DFT results

| Formula | Symmetry | Case | measured | Theory | Remark | Result |
|---|---|---|---|---|---|---|
| β-bismuth monoiodide | - | +3% [100] uniaxial strain | BiI (C2/m): band gap = 0.14 eV (ARPES on cleaved) | HSE06@PBE | - | computed E_gap 1.05 eV |
| wurtzite aluminum arsenide | - | +3% biaxial strain parallel to (0001) | unstrained AlAs (zinc blende, F-43m): highest zone-centre phonon = 363 cm⁻¹ (Raman) | DFT-PBE | without LO-TO splitting | top zone-centre optical mode 338 cm⁻¹ |
| orthorhombic PbSi₂C₃ | Imm2, no. 44 | +0.8% [010] uniaxial strain | - | mBJ | - | effective mass of electrons 0.34 m₀ |
| orthorhombic TiCu | Amm2, no. 38 | -3% axial strain along [100] at fixed cross-section | - | DFT-r2SCAN | - | near-Fermi-level density of states (DOS, window half-width ≈ 0.2 eV) 0.929 states/eV per atom; elastic strain energy 8.111 meV per atom; stress along the uniaxial loading direction (positive for tension) -5.896 GPa |
| In4SeS3 | Pm | +1.2% shear strain between [001] and [010] | - | PET-OMat-S+D3(BJ) (machine-learned potential) | - | elastic strain energy 0.186 meV per atom; shear component of the stress tensor 0.188 GPa |
| tetragonal Ba₂F₂ClI | P4mm, no. 99 | -1% [110] uniaxial strain | - | DFT (LDA) | - | elastic strain energy 0.495 meV per atom; stress along the uniaxial loading direction (positive for tension) -0.679 GPa |
| orthorhombic ordered YRe₂Si₀.₅Ge₀.₅C | Amm2, no. 38 | +1.6% biaxial strain parallel to (001) | - | DFT-PBE | - | near-Fermi-level density of states (DOS, window half-width ≈ 0.2 eV) 0.478 states/eV per atom |
| orthorhombic Hf₃ZrC₃P | Pmmm, no. 47 | - | - | DFT-r2SCAN | - | computed E_gap 0.00 eV |
| tetragonal Sn₂CGe | P4̄m2, no. 115 | - | - | DFT (LDA) | - | lowest Γ-point phonon frequency excluding acoustic modes (imaginary reported as negative) 81.95 cm⁻¹ |
| orthorhombic SrPbCuO₃ | Imm2, no. 44 | pressurized to 10 GPa | - | DFT-PBEsol | - | a 3.370 Å; lattice parameter b 3.857 Å; c-axis lattice parameter 12.41 Å; ρ 8.368 g cm⁻³; average nearest-neighbor distance 2.089 Å; shortest bond length from Sr to its first coordination sphere 2.437 Å |
| Mo2CrN3 | R-3c | - | - | MACE-MPA-0 (machine-learned potential) | - | mean atomic volume 9.4 Å³ per atom |
| monoclinic Ti₇NbN₈ | C2/m, no. 12 | -2% [100] uniaxial strain | - | PET-OMAD-S (machine-learned potential) | - | elastic strain energy 3.688 meV per atom; stress along the uniaxial loading direction (positive for tension) -6.198 GPa |